First-principles data

Q: What does MACE-MPA-0 (machine-learned potential) give for the rubidium potassium manganese fluoride RbK2Mn2F7 in I4/mmm (remark: not the ground state)?
A: The V/N is 17 Å3/atom.

Q: What does DFT-PBEsol give for Ga2InN3 in P-3m1?
A: The V/N is 10 Å3/atom.

Q: What does rev-vdW-DF2 give for cubic lead titanate in Pm-3m (at p = 10 GPa)?
A: The V/N is 12 Å3/atom.
Experimentally, PbTiO3 (P4mm) at ambient pressure has a volume of 12.63 Å³/atom (diffraction).

Task: estimate the PET-OMat-S (machine-learned potential) result for the Mo-Ru-Co compound Mo3Ru6Co in P3m1 ((0001) biaxial strain, ε = -2.25%).
Answer: V/N 14 Å3/atom

Q: What does RPBE give for InAl2Sb2As in Imm2?
A: The V/N is 31 Å3/atom.

Q: What does PET-OMat-S (machine-learned potential) give for 2H-SiC in P63mc (+1.5% biaxial strain in the (0001) plane)?
A: The V/N is 11 Å3/atom.
As measured, unstrained SiC (P63mc) has a volume of 10.34 Å³/atom (diffraction).

Q: What does GFN1-xTB (tight binding) give for SnSi2Ge3 in Cm?
A: The V/N is 25 Å3/atom.

Task: estimate the DFT-PBEsol result for Na6InAuS4 in R-3.
Answer: V/N 25 Å3/atom